[rev-vdW-DF2] WMo2 (space group C2/m, no. 12), under +3.6% shear between [010] and [001]: density of states within about 0.2 eV of the Fermi level = 0.567 states/eV per atom
[PBE] SiO2 (space group I-42d, no. 122): lowest optical phonon at the zone centre (negative if imaginary) = 137.7 cm⁻¹
[PBE+D3(BJ)] AlBNP (space group P-6m2), +3% shear strain between [1-100] and [11-20] (remark: doubtful): static dielectric constant = 16.0
[LDA] GeO2 (space group Ima2): volume = 18.4 Å³ per atom [measured: GeO2 (P42/mnm): volume 9.21 Å³/atom (diffraction)]
[PBE+D4] NaBiO2 (space group C2/c, no. 15), +1.5% [001] uniaxial strain, lateral dimensions fixed: calculated band gap = 0.85 eV
[PBE] ScB5P (space group P4mm): volume = 12.0 Å³ per atom
[PET-OMat-S (machine-learned potential)] MnCoPdNi (space group Pmmm): volume = 12.5 Å³ per atom
[PBEsol+D3] α-PbO (space group P4/nmm, no. 129): formation energy = -1.15 eV per atom [measured: formation enthalpy -219 kJ/mol (litharge, 298 K)]
[PBE+rVV10L] 4H-SiC, (11-20) biaxial strain, ε = -0.8% (remark: doubtful: the result may have an error that comes from the set-up or the analysis): mean electron effective mass = 0.35 electron masses [measured: unstrained SiC (4H, P63mc): electron mass 0.36 m_e (300 K)]
[PBEsol] InGaSb2 (space group Cm, no. 8), (100) biaxial strain, ε = -2.4%: volume = 30.4 Å³ per atom
[PBE] half-Heusler TaFeSb, +3% [110] uniaxial strain, lateral dimensions fixed (remark: without LO-TO splitting): highest zone-center phonon frequency = 258 cm⁻¹
[PBEsol] Si2GeO6 (space group C2, no. 5), ε_biax = -3% in the (001) plane, all other strains zero (remark: doubtful): hole mass (harmonic mean over directions) = 4.016 m_e
[MACE-MPA-0 (machine-learned potential)] Hf2GeO6 (space group P-3m1, no. 164): volume = 10.4 Å³ per atom
[WC] CdHgS2 (space group R3m, no. 160), +1% [11-20] uniaxial strain, lateral dimensions fixed: lowest optical phonon at the zone centre (negative if imaginary) = 29.18 cm⁻¹
[r²SCAN] BaSn2PAs (space group P4mm, no. 99): density of states within about 0.2 eV of the Fermi level = 0.490 states/eV per atom
[PET-MAD-S 1.6 (machine-learned potential)] Ba4Ti2PtO10 (space group Cmce, no. 64), +1% uniaxial deformation along [010]: energy relative to the unstrained cell = 0.546 meV/atom, uniaxial stress, positive in tension = 1.163 GPa